ordered Ge1.5Sn1.5N4 (P-6, no. 174) was studied in PET-OMAD-S (machine-learned potential) (remark: without LO-TO splitting), where its highest phonon wavenumber at q = 0 (without LO–TO splitting) equals 831 cm⁻¹.

When WSSe (P3m1) is measured, the highest zone-centre phonon is 422 cm⁻¹ (film, 1 layer, 10 K, Raman). 2H-WSSe (P6_3mc, no. 186) (+3.6% shear strain between [0001] and [11-20]) was studied in PBE+D3(BJ) (remark: without LO-TO splitting), where its highest phonon wavenumber at q = 0 (without LO–TO splitting) equals 417 cm⁻¹.

Within PET-OMat-S (machine-learned potential), MgCuSbBr (P4/mmm, no. 123) (remark: without LO-TO splitting) is found to have a highest phonon wavenumber at q = 0 (without LO–TO splitting) of 207 cm⁻¹.

Ga2Al2SbAs3 (R3m) was studied in PET-MAD-S 1.6 (machine-learned potential) (remark: without LO-TO splitting), where its highest phonon wavenumber at q = 0 (without LO–TO splitting) equals 374 cm⁻¹.

L10 PtPd (P4/mmm, no. 123) (-0.75% biaxial strain in the (001) plane) was studied in PET-OMat-S (machine-learned potential) (remark: without LO-TO splitting), where its highest phonon wavenumber at q = 0 (without LO–TO splitting) equals 200 cm⁻¹.

Within DFT-PBEsol, WC-type NbN (P-6m2, no. 187) (remark: without LO-TO splitting) is found to have a highest phonon wavenumber at q = 0 (without LO–TO splitting) of 548 cm⁻¹.

Within DFT-PBEsol, ordered ZnTe0.25Se0.75 (P-43m, no. 215) (remark: without LO-TO splitting) is found to have a highest phonon wavenumber at q = 0 (without LO–TO splitting) of 205 cm⁻¹.

Within MACE-MPA-0 (machine-learned potential), SnGe4Pb (P21) (remark: without LO-TO splitting) is found to have a highest phonon wavenumber at q = 0 (without LO–TO splitting) of 221 cm⁻¹.

Within PET-OMAD-S (machine-learned potential), Sn5SeTe4 (I4/mmm) (remark: without LO-TO splitting) is found to have a highest phonon wavenumber at q = 0 (without LO–TO splitting) of 121 cm⁻¹.

Within PET-MAD-S 1.6 (machine-learned potential), ScInN2 (C2/m) (-2.25% biaxial strain in the (001) plane, other dimensions held) (remark: without LO-TO splitting) is found to have a highest phonon wavenumber at q = 0 (without LO–TO splitting) of 647 cm⁻¹.

ordered W0.75Mo0.25O3 (P4, no. 75) (-3% biaxial strain in the (001) plane) was studied in DFT-PBE (remark: without LO-TO splitting), where its highest phonon wavenumber at q = 0 (without LO–TO splitting) equals 1038 cm⁻¹.

Experimentally, unstrained Si3N4 (beta, P63/m) has a highest zone-centre phonon of 1045 cm⁻¹ (ceramic, 300 K, micro-Raman). β-Si3N4 (P63/m) (+1.6% biaxial strain in the (0001) plane, other dimensions held) was studied in DFT-PBEsol (remark: without LO-TO splitting), where its highest phonon wavenumber at q = 0 (without LO–TO splitting) equals 1004 cm⁻¹.

Within PET-OMat-S+D3(BJ) (machine-learned potential), InTaCl8 (P2) (remark: without LO-TO splitting) is found to have a highest phonon wavenumber at q = 0 (without LO–TO splitting) of 403 cm⁻¹.

Within PBE+D3(BJ), HfPtS4 (P2/m) (+2% biaxial strain in the (100) plane, other dimensions held) (remark: without LO-TO splitting) is found to have a highest phonon wavenumber at q = 0 (without LO–TO splitting) of 335 cm⁻¹.

As measured, unstrained CdF2 (Fm-3m) has a highest zone-centre phonon of 315 cm⁻¹ (300 K, Raman scattering). fluorite CdF2 (Fm-3m) (-2% biaxial strain in the (111) plane) was studied in DFT-PBE (remark: without LO-TO splitting), where its highest phonon wavenumber at q = 0 (without LO–TO splitting) equals 293 cm⁻¹.

Within DFT-PBEsol, ordered ZnS0.5Se0.5 (P3m1, no. 156) (-2.25% uniaxial strain along [0001], other dimensions held) (remark: without LO-TO splitting) is found to have a highest phonon wavenumber at q = 0 (without LO–TO splitting) of 317 cm⁻¹.